cubic antiperovskite Ca3PbO / GGA-PBEsol / density: 5.144 g/cm³ / mean distance to the nearest neighbour: 2.601 Å / lattice constant a: 4.804 Å / mean distance from the Ca site to its 2 nearest neighbours: 2.402 Å [measured: a = 4.85 Å (single crystal, 295 K, single-crystal X-ray diffraction)]